According to r2SCAN meta-GGA, HgMg₃S₂Se₂ in Cm, #8 has a heat of formation of -1.22 eV per atom. At the DFT (PBEsol) level, ZrNbSi2 in Pmmm (at 2.5 GPa) shows an average DOS within approximately ±0.2 eV of the Fermi level of 0.563 states/eV per atom. At the DFT (PBEsol) level, cubic perovskite MoPbO₃ in Pm3̄m, #221 shows an average DOS within approximately ±0.2 eV of the Fermi level of 0.419 states/eV per atom. At the DFT (PBEsol) level, PdAuSn8 in C222 (+0.8% uniaxial strain along [010]) shows a cell length a of 6.445 Å, a length of lattice vector b of 11.60 Å, a lattice constant c of 6.483 Å, a density of 8.585 g cm⁻³, an average nearest-neighbor distance ⟨d_NN⟩ of 2.795 Å and a minimum distance from Au to its nearest neighbors of 2.854 Å. According to LDA+U, TiGeO₄ in Pmn2₁, #31 has a hole effective mass (harmonic mean over directions) of 1.572 mₑ. At the DFT (PBE) level, L12 Pd₃La in Pm3̄m, #221 shows an average DOS within approximately ±0.2 eV of the Fermi level of 0.247 states/eV per atom, an average v_F of 7.408 10⁵ m/s, a G_H of 46.04 GPa, a VRH Young's modulus of 121.1 GPa, a second-order elastic constant C11 of 165.8 GPa and a second-order elastic constant C12 of 80.97 GPa. According to DFT (PBE), GaInAsSb in R3m, #160 (under biaxial strain of +2% in the (101̄0) plane) (remark: doubtful: it includes the strain energy of another functional's geometry) has a strain energy E_s of -4.412 meV atom⁻¹. According to DFT (PBE), Pb₂Si₃C₃Sn₂ in R3m, #160 has a density of 6.391 g cm⁻³, an average nearest-neighbor distance ⟨d_NN⟩ of 2.186 Å, a cell length a of 3.367 Å, a lattice constant c of 61.30 Å and an average Pb-site bond length (first coordination sphere) of 3.257 Å. According to PET-OMat-S (machine-learned potential), NiPtGe₂ in Pmc2₁, #26 (uniaxial strain ∥ [001]: -2%) has a volume per atom of 15.2 Å^3/atom. At the GW (G0W0@PBE) level, TiCs₂Cl₆ in Fm3̄m, #225 shows a theoretical band gap of 4.97 eV. Experiment gives TiCs2Cl6 (Fm-3m) an optical gap of 2.54 eV (film, optical absorption onset). At the PET-OMat-S (machine-learned potential) level, mohite (SnCu₂S₃) (under biaxial strain of -1% in the (001) plane) shows a strain energy E_s of 1.577 meV atom⁻¹ and an average of the two in-plane principal stresses (tension taken as positive) of -1.236 GPa. According to PET-MAD-S 1.6 (machine-learned potential), BiSbTe₃ in Cc, #9 has a G_H of 7.24 GPa, a VRH Young's modulus of 18.96 GPa, a ν_H of 0.309, a longitudinal sound velocity v_l (polycrystalline) of 1.979 km s⁻¹, an isotropic aggregate V_S of 1.040 km s⁻¹ and a Θ_D (elastic) of 105.5 K. According to DFT (PBEsol), CdSnGa4O8 in F-43m has a hole effective mass (harmonic mean over directions) of 1.128 mₑ. At the MACE-MPA-0 (machine-learned potential) level, Ru₉NbTaTi in P4mm, #99 shows a wavenumber of the lowest-lying optical phonon at the Brillouin zone centre (negative if imaginary) of 54.10 cm-1. According to r2SCAN meta-GGA, Sc₅BN₆ in P3m1, #156 has a volume per atom of 13.2 Å^3/atom. At the DFT (PBE) level, TiZr₂HfO₈ in P4̄2m, #111 (under biaxial strain of -1.5% in the (001) plane) shows an out-of-plane strain ε_⊥ for the (001) orientation of 1.312 %. According to DFT (PBEsol), TiSnO₃ in Pm3̄m, #221 (in the unit cell of SnZrO₃) has a bulk modulus B of 82 GPa. Experimentally, TiSnO3 (R-3) has a bulk modulus of 23 GPa (synchrotron powder diffraction in a diamond anvil cell to 19 GPa). At the r2SCAN meta-GGA level, TaNF in Cmmm, #65 (remark: doubtful: it includes the strain energy of another functional's geometry) shows a heat of formation of -1.66 eV per atom. At the DFT (PBEsol) level, MgPb₂Se₂Te in P3̄m1, #164 shows a cell length a of 4.235 Å, a lattice constant c of 10.54 Å, a density of 7.347 g cm⁻³, an average nearest-neighbor distance ⟨d_NN⟩ of 2.960 Å, a minimum distance from Pb to its nearest neighbors of 3.063 Å and a maximum first-shell Pb–neighbour separation r_max of 3.167 Å. At the HSE06 hybrid DFT level, Pb2SeTe in P21/m shows a theoretical band gap of 0.99 eV. In the lab, PbSe0.5Te0.5 (alloy, Fm-3m) shows a band gap of 0.3 eV (300 K, optical gap). According to HSE06@PBE, zinc-blende AlAs (uniaxial strain ∥ [111]: -1%) has a theoretical smallest direct gap of 2.520 eV. In experiments on unstrained AlAs (zincblende, F-43m), the smallest direct gap is 3.14 eV (300 K, transmission). According to DFT (PBEsol), SnAl₂SrO₆ in P4/mmm, #123 has a density of 5.766 g cm⁻³, an average nearest-neighbor distance ⟨d_NN⟩ of 1.993 Å, a cell length a of 3.738 Å, a lattice constant c of 7.342 Å and a mean distance d_avg of the 12 nearest atoms from the Sn site of 2.546 Å. According to DFT (PBE), a sheet of MoWS4 (+3% uniaxial strain in its plane, at right angles to a shortest lattice vector) has an EA of 4.32 eV. At the HSE06@PBE level, Al₂GaInP₄ in Pm, #6 (uniaxial strain ∥ [010]: -1.5%) shows a theoretical smallest direct gap of 2.293 eV. According to PET-MAD-S 1.6 (machine-learned potential), ordered Si₀.₅Ge₀.₂₅Sn₀.₂₅ in P4̄m2, #115 (under biaxial strain of +0.5% in the (110) plane) has a wavenumber of the lowest-lying optical phonon at the Brillouin zone centre (negative if imaginary) of 87.77 cm-1. According to PET-OMat-S (machine-learned potential), GaIn₄P₂Sb₃ in R3m, #160 has a G_H of 22.01 GPa, a VRH Young's modulus of 56.47 GPa, a ν_H of 0.283, an empirical-model Hv of 3.324 GPa, a longitudinal sound velocity v_l (polycrystalline) of 3.768 km s⁻¹ and an isotropic aggregate V_S of 2.073 km s⁻¹. At the DFT (PBE) level, cubic PbCsBr₃ (at p = 2 GPa) shows a cell length a of 5.821 Å, a density of 4.882 g cm⁻³, an average nearest-neighbor distance ⟨d_NN⟩ of 3.151 Å and a mean distance d_avg of the 2 nearest atoms from the Br site of 2.910 Å. When PbCsBr3 (Pm-3m) at ambient pressure is measured, a = 5.87 Å (diffraction). When PbCsBr3 (orthorhombic, Pnma) at ambient pressure is measured, the density is 4.86 g/cm³. According to DFT (PBE), ordered In₀.₂₅Ga₀.₇₅Sb in Pm, #6 has a volume per atom of 31.6 Å^3/atom. According to SCAN, Pb₂Ni₃S₂ in R3̄m, #166 (+3% biaxial strain parallel to (0001), zero out-of-plane strain) has a strain energy E_s of 14.36 meV atom⁻¹ and an average of the two in-plane principal stresses (tension taken as positive) of 4.153 GPa. According to PBE+D3(BJ), YTaSe2Te2 in P-6m2 has a volume per atom of 26.2 Å^3/atom. At the DFT (PBEsol) level, BaTiO3 in Amm2 (+0.75% uniaxial strain along [001]) shows a cell length a of 3.950 Å, a length of lattice vector b of 5.689 Å, a lattice constant c of 5.749 Å, a density of 5.994 g cm⁻³, an average nearest-neighbor distance ⟨d_NN⟩ of 2.068 Å and a minimum distance from O to its nearest neighbors of 1.861 Å. As measured, BaTiO3 (Amm2) has a = 3.983, b = 5.675, c = 5.692 Å (neutron diffraction, on the paper's own axes). As measured, unstrained BaTiO3 (tetragonal, P4mm) has a density of 6.02 g/cm³ (calculated from crystal structure). At the DFT (PBE) level, YSc3InN5 in Cm shows a hole effective mass (harmonic mean over directions) of 0.525 mₑ.